Simulation summary

Formula & Symmetry & Theory & Result & observed \\
\hline
Li$_{2}$Ca$_{3}$Rh$_{7}$(0001) slab & R$\bar{3}$m & r2SCAN meta-GGA & surface energy 1.15 J/m² & - \\
Sr$_{5}$NiPd$_{3}$Cu & Cmc2$_{1}$ & r2SCAN meta-GGA & density 5.39 g/cm³; energy above competing phases 49 meV/atom; cohesive energy 3.35 eV/atom; states at Fermi level 0.39 per eV per atom & - \\
Li$_{2}$Pt(21$\bar{3}$0) slab & P6/mmm & GGA-PBE & work function 3.24 eV & - \\
GaAs grown in a hydrogen ambient (10^−2 bar, 1000 °C, anion share 0.4) with Zn at a doping level of 10^20.5 cm⁻³ and given a post-growth anneal at 500 °C & - & VASP (PBEsol with hybrid band edges) & log10 of the holes per cm³ 20.20; log10 of the solubility per cm³ 20.13; supersaturation 0.106 eV & - \\
AcTh3N5 & R3m & HSE06 hybrid DFT & computed band gap 1.72 eV & - \\
Tl$_{2}$PdCl$_{4}$ & P4/mmm & r2SCAN+rVV10 & density 5.26 g/cm³; energy above competing phases 11 meV/atom; cohesive energy 3.07 eV/atom & - \\
Ca$_{2}$CdF$_{6}$ & Immm & r2SCAN meta-GGA & computed band gap 5.79 eV & - \\
Sr3Ca2Ti2O7(O2)2 & C2/m & r2SCAN meta-GGA & computed least direct gap 2.15 eV & - \\
Sc$_{2}$NbSb$_{2}$ & P4/nmm & r2SCAN+rVV10 & computed band gap 0.00 eV & - \\
BaZr(BO$_{3}$)$_{2}$ & R$\bar{3}$ & DD-r2SCANH with spin-orbit coupling & computed band gap 7.79 eV & - \\
Ac$_{2}$BiI$_{2}$ & R$\bar{3}$m & vdW-DF3-opt2 & magnetic moment 0.00 μB per atom & - \\
Li2GeO3 & C2/m & PBE0 & computed least direct gap 7.45 eV; density 4.46 g/cm³ & Li2GeO3 (Cmc21): optical gap 6.0 eV; Li2GeO3 (orthorhombic, Cmc21): density 3.53 g/cm³ \\